Calculated properties

With MS0, we obtain for the potassium rhodium fluoride KRhF6 (space group R-3) a magnetic moment of 0.2 μB/atom.
Calculations on the lanthanum palladium manganese germanide LaPdMnGe2 (space group I-4m2) (at 5 GPa) with DFT-HSE06 yield a magnetic moment of 0.9 μB/atom.
With DFT-PBEsol, we obtain for the Mn-Co-Ga compound Mn2CoGa (space group P4mm) (on the lattice of Mn2CoAl) (remark: doubtful) a magnetic moment of 0.5 μB/atom. When Mn2CoGa (F-43m) is measured, the net moment is 0.512 μB/atom (at 2 K, by magnetometry, on a single crystal).
Calculations on the Fe-Au compound FeAu5 (space group Cmmm) with DFT-PBEsol yield a magnetic moment of 0.5 μB/atom.